Relaxed structures from a DFT study of Fe on In's site in In2O3 (Ia-3)

They can include metastable forms and reference structures, such as a clean host or a free molecule. Learned potentials proposed many of the starting structures, and made any amorphous part.

A periodic cell (FeIn31O48, charge +1, net moment 4 μB), relaxed in DD-RSH-CAM with forces of up to 0.18 eV/Å left:
80
Lattice="0 0 -10.1568 0 10.1568 0 10.1568 0 0" pbc="T T T"
In 10.137 5.071 -10.155
In 7.659 2.177 -10.132
In 2.583 2.972 -10.103
Fe 10.094 10.064 -10.104
O 8.79 8.845 -9.277
O 3.65 1.359 -9.226
O 6.506 3.73 -9.188
O 1.404 6.437 -9.201
O 9.258 1.333 -8.839
O 0.972 3.687 -8.802
O 8.802 6.079 -8.756
O 6.05 6.515 -8.821
O 4.074 8.761 -8.819
O 1.288 9.251 -8.8
O 6.442 0.974 -8.748
O 3.749 4.135 -8.721
In 5.097 2.544 -7.966
In 0.003 7.625 -7.983
In 2.864 0.006 -7.628
In 7.979 -0.001 -7.626
In 2.185 5.094 -7.603
In 7.269 5.093 -7.626
In 0.007 2.526 -7.281
In 5.065 7.628 -7.282
O 4.104 1.415 -6.454
O 8.809 4.105 -6.522
O 3.723 6.055 -6.494
O 9.178 8.744 -6.459
O 6.428 9.191 -6.511
O 1.353 0.968 -6.441
O 6.045 3.674 -6.433
O 0.969 6.503 -6.434
O 8.752 1.352 -6.06
O 6.483 6.432 -6.064
O 3.651 8.813 -6.059
O 1.41 3.722 -6.042
In 5.083 0 -5.091
In 2.555 2.197 -5.071
In 7.596 2.89 -5.113
In 5.074 5.086 -5.085
In 10.145 5.093 -5.102
In 2.541 7.261 -5.082
In 7.602 7.967 -5.093
In 10.144 10.151 -5.079
O 6.503 1.35 -4.107
O 3.671 3.721 -4.099
O 8.737 6.443 -4.117
O 1.395 8.786 -4.114
O 9.148 3.683 -3.772
O 3.728 0.963 -3.673
O 6.417 4.112 -3.675
O 4.094 6.49 -3.734
O 6.05 8.746 -3.735
O 8.803 9.199 -3.677
O 0.984 1.394 -3.608
O 1.335 6.037 -3.647
In 5.096 2.538 -2.884
In 10.139 7.62 -2.874
In 7.933 5.105 -2.566
In 2.201 10.074 -2.595
In 2.88 5.062 -2.548
In 7.296 10.151 -2.533
In 10.054 2.582 -2.259
In 5.07 7.618 -2.208
O 6.12 1.412 -1.354
O 1.336 3.972 -1.42
O 6.419 6.07 -1.426
O 9.188 6.468 -1.359
O 3.709 9.188 -1.422
O 8.964 0.928 -1.349
O 4.116 3.671 -1.342
O 0.893 8.814 -1.319
O 8.718 3.726 -0.992
O 3.639 6.427 -0.981
O 6.487 8.817 -0.978
O 1.482 1.187 -0.68
In 5.084 0.003 -0.007
In 5.094 5.099 -0.005
In 7.62 7.28 -0.019
In 2.51 7.982 -0.014

A periodic cell (FeIn31O48, charge +3, net moment 6 μB), relaxed in HSE06:
80
Lattice="0 0 -10.1568 0 10.1568 0 10.1568 0 0" pbc="T T T"
In 5.094 0.002 -10.142
In 2.566 2.923 -10.076
In 10.121 5.07 -10.148
O 3.68 1.343 -9.199
O 6.497 3.735 -9.193
O 1.421 6.426 -9.212
O 8.775 8.938 -9.239
O 9.389 1.502 -8.935
O 0.941 3.657 -8.798
O 6.042 6.513 -8.829
O 4.078 8.739 -8.829
O 1.286 9.259 -8.817
O 6.521 0.981 -8.744
O 3.737 4.131 -8.717
O 8.809 6.11 -8.746
In 5.097 2.542 -7.959
In 0.013 7.642 -7.982
In 2.853 0.011 -7.628
In 2.193 5.097 -7.613
In 7.281 5.093 -7.632
In 7.892 10.062 -7.568
In 5.044 7.604 -7.287
In 0.047 2.576 -7.19
O 8.821 4.114 -6.512
O 3.717 6.053 -6.477
O 6.374 9.148 -6.479
O 1.345 0.977 -6.439
O 4.102 1.434 -6.434
O 6.066 3.643 -6.444
O 0.947 6.503 -6.444
O 9.162 8.713 -6.437
O 8.726 1.326 -6.166
O 6.485 6.403 -6.055
O 3.621 8.833 -6.072
O 1.447 3.753 -6.014
In 2.473 7.315 -5.157
In 5.057 0.002 -5.082
In 2.562 2.211 -5.058
In 7.601 2.872 -5.118
In 5.088 5.033 -5.141
In 10.154 5.093 -5.087
In 7.593 7.924 -5.073
In 10.133 10.148 -5.086
O 6.522 1.323 -4.114
O 3.66 3.808 -4.072
O 8.767 6.428 -4.1
O 1.38 8.801 -4.11
O 9.153 3.658 -3.784
O 4.214 6.711 -3.837
O 3.737 1.001 -3.654
O 6.404 4.11 -3.674
O 1.432 6.055 -3.651
O 6.008 8.695 -3.731
O 8.785 9.194 -3.676
O 0.979 1.398 -3.63
In 5.105 2.547 -2.877
In 10.143 7.618 -2.876
In 7.928 5.098 -2.564
In 2.213 10.096 -2.593
In 2.795 4.963 -2.474
In 7.299 10.152 -2.54
In 10.043 2.552 -2.26
In 5.104 7.657 -2.099
O 6.103 1.405 -1.359
O 1.292 3.938 -1.393
O 6.415 6.068 -1.417
O 3.713 9.197 -1.405
O 8.962 0.908 -1.334
O 4.096 3.627 -1.317
O 9.192 6.484 -1.347
O 0.9 8.789 -1.328
O 3.618 6.399 -1.079
O 8.7 3.73 -1.001
O 6.525 8.84 -0.949
O 1.484 1.169 -0.707
In 7.596 2.215 -0.034
In 5.084 5.081 -0.007
In 7.627 7.284 -0.002
In 2.523 7.965 -0.015
Fe 10.133 9.984 -0.048

A periodic cell (FeIn31O48, charge +2, net moment 7 μB), relaxed in HSE06 with forces of up to 0.15 eV/Å left:
80
Lattice="0 0 -10.1568 0 10.1568 0 10.1568 0 0" pbc="T T T"
In 2.531 2.863 -10.153
O 3.717 1.35 -9.184
O 6.498 3.737 -9.196
O 1.398 6.534 -9.174
O 8.822 8.964 -9.24
O 9.45 1.508 -8.98
O 6.529 0.975 -8.769
O 0.94 3.69 -8.804
O 8.79 6.101 -8.75
O 6.033 6.524 -8.824
O 3.981 8.731 -8.827
O 3.708 4.112 -8.742
O 1.212 9.43 -8.662
In 5.096 2.566 -7.964
In 10.109 7.596 -7.941
In 2.959 0.05 -7.575
In 2.199 5.099 -7.606
In 7.267 5.091 -7.616
In 7.9 10.071 -7.584
In 5.035 7.591 -7.276
In 0.044 2.584 -7.206
O 1.354 0.952 -6.491
O 8.822 4.118 -6.498
O 3.723 6.051 -6.491
O 6.375 9.149 -6.506
O 4.141 1.438 -6.412
O 6.06 3.666 -6.435
O 0.962 6.499 -6.419
O 9.158 8.711 -6.426
O 8.74 1.326 -6.182
O 6.492 6.411 -6.056
O 1.442 3.736 -6.028
O 3.645 8.82 -6.04
In 2.553 2.191 -5.054
In 7.615 2.876 -5.103
In 0.001 5.081 -5.055
In 5.081 5.073 -5.078
In 2.535 7.274 -5.056
In 7.597 7.922 -5.059
In 0.001 10.138 -5.08
In 5.077 10.144 -5.054
O 6.531 1.325 -4.126
O 3.665 3.727 -4.111
O 8.734 6.413 -4.089
O 1.412 8.806 -4.045
O 0.963 1.407 -3.721
O 9.183 3.628 -3.742
O 6.423 4.091 -3.666
O 4.104 6.487 -3.744
O 6.06 8.725 -3.729
O 8.818 9.182 -3.671
O 3.737 0.967 -3.648
O 1.338 6.05 -3.634
In 5.085 2.538 -2.897
In 10.146 7.614 -2.867
In 2.881 5.039 -2.555
In 7.954 5.064 -2.551
In 2.191 0.018 -2.522
In 7.279 10.134 -2.549
In 10.155 2.531 -2.188
In 5.097 7.582 -2.223
O 8.835 0.888 -1.37
O 6.051 1.395 -1.369
O 1.34 4.086 -1.4
O 6.434 6.043 -1.421
O 3.722 9.158 -1.444
O 4.103 3.625 -1.341
O 9.188 6.501 -1.335
O 0.917 8.777 -1.217
O 8.735 3.709 -0.978
O 3.667 6.377 -1.003
O 6.48 8.806 -0.956
O 1.345 1.291 -0.901
Fe 10.109 10.134 -0.171
In 7.563 2.209 -0.073
In 2.583 7.896 -0.091
In 5.081 5.061 -0.011
In 10.148 5.09 -0.011
In 7.614 7.296 -0.014
In 5.068 10.146 -0.019

A periodic cell (FeIn31O48, charge +1, net moment 6 μB), relaxed in HSE06 with forces of up to 0.16 eV/Å left:
80
Lattice="0 0 -10.1568 0 10.1568 0 10.1568 0 0" pbc="T T T"
In 7.584 2.244 -10.068
In 2.533 2.869 -10.142
In 0.001 5.075 -10.149
In 5.064 5.098 -10.148
Fe 0.094 10.106 -10.087
In 5.087 10.154 -10.142
O 8.816 8.849 -9.273
O 3.682 1.351 -9.194
O 6.485 3.768 -9.157
O 1.417 6.45 -9.187
O 9.242 1.352 -8.962
O 0.957 3.67 -8.809
O 6.052 6.526 -8.819
O 4.081 8.747 -8.81
O 1.311 9.269 -8.784
O 6.428 0.988 -8.715
O 3.718 4.114 -8.734
O 8.808 6.062 -8.748
In 0.003 7.625 -7.982
In 5.055 2.563 -7.935
In 7.978 10.128 -7.664
In 2.877 0.014 -7.622
In 2.191 5.089 -7.606
In 7.269 5.108 -7.602
In 0.002 2.531 -7.301
In 5.064 7.622 -7.275
O 1.336 0.973 -6.498
O 8.81 4.105 -6.513
O 3.73 6.058 -6.494
O 6.423 9.187 -6.515
O 4.089 1.427 -6.42
O 6.045 3.663 -6.413
O 0.964 6.513 -6.426
O 9.186 8.74 -6.447
O 8.737 1.344 -6.119
O 1.413 3.733 -6.052
O 3.635 8.821 -6.051
O 6.491 6.426 -6.047
In 5.056 0.001 -5.094
In 10.156 0.005 -5.089
In 2.538 2.204 -5.072
In 7.619 2.876 -5.097
In 5.07 5.079 -5.078
In 10.154 5.087 -5.085
In 2.528 7.279 -5.068
In 7.613 7.962 -5.098
O 6.488 1.335 -4.122
O 3.656 3.736 -4.1
O 8.735 6.443 -4.107
O 1.401 8.817 -4.078
O 6.02 8.716 -3.751
O 0.971 1.423 -3.719
O 9.192 3.66 -3.735
O 6.428 4.098 -3.666
O 4.101 6.496 -3.732
O 8.801 9.215 -3.657
O 3.732 0.976 -3.632
O 1.336 6.052 -3.648
In 5.092 2.546 -2.882
In 10.151 7.624 -2.862
In 7.957 5.066 -2.555
In 7.193 10.112 -2.583
In 2.167 0.012 -2.511
In 2.888 5.077 -2.543
In 0.058 2.572 -2.203
In 5.06 7.6 -2.19
O 8.952 0.738 -1.537
O 1.36 4.101 -1.407
O 6.429 6.04 -1.419
O 9.19 6.447 -1.354
O 3.715 9.199 -1.411
O 6.171 1.428 -1.333
O 4.12 3.637 -1.333
O 0.889 8.798 -1.287
O 8.752 3.625 -0.979
O 3.645 6.425 -0.971
O 6.472 8.806 -0.976
O 1.343 1.309 -0.886
In 7.631 7.284 -0.014
In 2.528 7.978 -0.008

A periodic cell (FeIn31O48, charge +3, net moment 4 μB), relaxed in DD-RSH-CAM with forces of up to 0.12 eV/Å left:
80
Lattice="0 0 -10.1568 0 10.1568 0 10.1568 0 0" pbc="T T T"
In 2.588 2.98 -10.103
In 5.07 5.108 -10.148
O 3.686 1.378 -9.215
O 6.481 3.715 -9.213
O 1.403 6.454 -9.192
O 8.77 8.908 -9.223
O 9.422 1.486 -8.928
O 4.03 8.8 -8.867
O 6.526 0.969 -8.762
O 0.965 3.692 -8.798
O 8.808 6.091 -8.769
O 1.266 9.27 -8.825
O 3.744 4.149 -8.71
O 6.062 6.503 -8.7
In 5.088 2.544 -7.958
In 0.018 7.629 -7.964
In 2.831 0.05 -7.651
In 7.324 5.002 -7.707
In 2.205 5.116 -7.607
In 7.869 10.031 -7.577
In 4.923 7.679 -7.374
In 0.068 2.603 -7.2
O 6.054 3.69 -6.451
O 8.826 4.106 -6.507
O 3.811 6.078 -6.49
O 6.367 9.018 -6.49
O 1.348 1 -6.438
O 4.116 1.404 -6.45
O 1.007 6.509 -6.426
O 9.169 8.732 -6.427
O 8.723 1.326 -6.211
O 3.6 8.834 -6.088
O 1.453 3.764 -6.017
O 6.719 6.29 -5.917
In 0.001 0.005 -5.091
In 2.558 2.191 -5.06
In 7.589 2.876 -5.124
In 5.008 5.003 -5.061
In 0 5.108 -5.077
In 2.547 7.271 -5.062
In 5.05 10.136 -5.078
In 7.653 8.041 -5.001
O 6.512 1.33 -4.135
O 3.644 3.704 -4.074
O 8.714 6.443 -4.113
O 1.389 8.79 -4.114
O 9.13 3.677 -3.785
O 3.728 0.96 -3.678
O 6.399 4.107 -3.679
O 4.101 6.474 -3.74
O 6.056 8.746 -3.724
O 8.828 9.236 -3.651
O 0.969 1.392 -3.62
O 1.332 6.044 -3.633
In 5.079 2.533 -2.887
In 10.148 7.608 -2.874
In 7.912 5.103 -2.555
In 2.206 10.079 -2.612
In 2.867 5.061 -2.527
In 7.29 10.155 -2.525
In 10.045 2.589 -2.269
In 5.067 7.605 -2.201
O 6.087 1.403 -1.377
O 1.32 3.969 -1.414
O 6.417 6.072 -1.372
O 9.176 6.482 -1.358
O 3.698 9.177 -1.444
O 8.951 0.932 -1.308
O 4.111 3.675 -1.336
O 0.881 8.804 -1.327
O 8.705 3.729 -0.998
O 3.636 6.428 -0.974
O 6.482 8.818 -0.967
O 1.519 1.196 -0.729
In 7.581 2.203 -0.069
In 5.064 0.009 -0.037
In 10.15 5.082 -0.014
In 7.619 7.292 -0.004
In 2.498 7.977 -0.038
Fe 10.116 9.978 -0.036

A periodic cell (FeIn31O48, charge +2, net moment 3 μB), relaxed in DD-RSH-CAM with forces of up to 0.16 eV/Å left:
80
Lattice="0 0 -10.1568 0 10.1568 0 10.1568 0 0" pbc="T T T"
In 2.531 2.868 -10.148
O 3.73 1.357 -9.182
O 6.485 3.735 -9.195
O 1.389 6.553 -9.175
O 8.833 8.962 -9.237
O 9.454 1.528 -8.968
O 6.547 0.976 -8.778
O 0.948 3.705 -8.793
O 8.78 6.095 -8.756
O 6.032 6.519 -8.819
O 3.967 8.742 -8.826
O 3.705 4.116 -8.746
O 1.214 9.458 -8.668
In 5.096 2.572 -7.964
In 10.091 7.579 -7.94
In 2.971 0.06 -7.565
In 2.198 5.102 -7.603
In 7.262 5.09 -7.613
In 7.892 10.057 -7.579
In 5.034 7.59 -7.273
In 0.056 2.598 -7.189
O 1.366 0.962 -6.475
O 8.817 4.115 -6.486
O 3.719 6.056 -6.484
O 6.377 9.141 -6.496
O 4.148 1.437 -6.413
O 6.063 3.672 -6.438
O 0.963 6.493 -6.423
O 9.159 8.713 -6.431
O 8.751 1.325 -6.194
O 6.486 6.413 -6.055
O 1.441 3.739 -6.019
O 3.654 8.818 -6.044
In 7.615 2.877 -5.102
In 0 5.081 -5.052
In 5.081 5.074 -5.076
In 2.537 7.271 -5.057
In 7.596 7.921 -5.058
In 0.006 10.136 -5.079
In 5.079 10.145 -5.054
In 2.556 2.192 -5.049
O 6.526 1.328 -4.125
O 3.673 3.724 -4.107
O 8.739 6.415 -4.087
O 1.407 8.799 -4.051
O 3.733 0.968 -3.655
O 0.966 1.398 -3.711
O 9.18 3.633 -3.737
O 6.426 4.087 -3.671
O 4.103 6.481 -3.741
O 6.062 8.729 -3.728
O 8.815 9.179 -3.678
O 1.341 6.049 -3.64
In 5.082 2.538 -2.9
In 10.145 7.609 -2.871
In 2.882 5.036 -2.556
In 7.953 5.064 -2.552
In 7.276 10.132 -2.552
In 2.189 0.012 -2.528
In 10.156 2.531 -2.189
In 5.1 7.58 -2.225
O 8.83 0.885 -1.363
O 6.05 1.39 -1.379
O 1.344 4.079 -1.391
O 6.434 6.042 -1.418
O 3.72 9.156 -1.443
O 4.099 3.63 -1.345
O 9.185 6.49 -1.338
O 0.921 8.777 -1.229
O 8.739 3.7 -0.981
O 3.675 6.377 -1.012
O 6.474 8.8 -0.959
O 1.33 1.284 -0.895
Fe 10.103 10.123 -0.188
In 7.545 2.217 -0.088
In 2.592 7.888 -0.104
In 5.078 5.063 -0.012
In 10.148 5.087 -0.009
In 7.612 7.291 -0.016
In 5.069 10.146 -0.025

A periodic cell (FeIn31O48, charge +1, net moment 4 μB), relaxed in DD-RSH-CAM with forces of up to 0.17 eV/Å left:
80
Lattice="0 0 -10.1568 0 10.1568 0 10.1568 0 0" pbc="T T T"
In 7.587 2.255 -10.051
In 2.533 2.871 -10.142
In 0.003 5.077 -10.147
In 5.067 5.096 -10.149
Fe 0.096 10.108 -10.078
In 5.087 10.153 -10.141
O 8.821 8.852 -9.273
O 3.686 1.355 -9.195
O 1.413 6.457 -9.184
O 6.479 3.768 -9.15
O 9.238 1.349 -8.945
O 0.962 3.676 -8.806
O 8.806 6.068 -8.754
O 6.054 6.521 -8.816
O 4.079 8.753 -8.806
O 1.313 9.271 -8.791
O 6.432 0.988 -8.72
O 3.716 4.112 -8.74
In 0.004 7.624 -7.982
In 5.055 2.562 -7.938
In 7.98 10.133 -7.655
In 2.877 0.015 -7.621
In 2.19 5.089 -7.606
In 7.269 5.108 -7.602
In 0.003 2.53 -7.296
In 5.063 7.621 -7.274
O 1.339 0.974 -6.488
O 8.807 4.104 -6.507
O 3.726 6.058 -6.489
O 9.183 8.743 -6.456
O 6.425 9.182 -6.512
O 4.087 1.421 -6.425
O 6.045 3.668 -6.418
O 0.969 6.507 -6.429
O 8.743 1.35 -6.11
O 1.409 3.729 -6.053
O 6.485 6.427 -6.052
O 3.639 8.818 -6.055
In 10.153 0 -5.089
In 2.538 2.201 -5.07
In 7.617 2.88 -5.099
In 5.071 5.079 -5.079
In 10.154 5.087 -5.086
In 2.528 7.278 -5.068
In 7.613 7.958 -5.102
In 5.054 10.155 -5.096
O 6.478 1.338 -4.121
O 3.664 3.731 -4.099
O 8.739 6.44 -4.109
O 1.395 8.813 -4.073
O 6.015 8.716 -3.755
O 0.97 1.416 -3.71
O 9.189 3.666 -3.729
O 6.432 4.094 -3.672
O 1.341 6.053 -3.654
O 4.098 6.489 -3.73
O 8.791 9.202 -3.676
O 3.729 0.979 -3.638
In 5.095 2.544 -2.883
In 10.147 7.623 -2.869
In 7.957 5.069 -2.557
In 7.185 10.098 -2.6
In 2.168 0.01 -2.511
In 2.894 5.077 -2.544
In 0.071 2.591 -2.204
In 5.06 7.599 -2.192
O 8.927 0.75 -1.535
O 1.372 4.104 -1.398
O 6.432 6.041 -1.414
O 9.189 6.442 -1.357
O 3.711 9.197 -1.404
O 6.202 1.419 -1.335
O 4.122 3.641 -1.338
O 0.886 8.808 -1.29
O 8.761 3.621 -0.978
O 3.653 6.429 -0.974
O 6.464 8.8 -0.979
O 1.323 1.309 -0.891
In 7.632 7.281 -0.015
In 2.53 7.982 -0.009
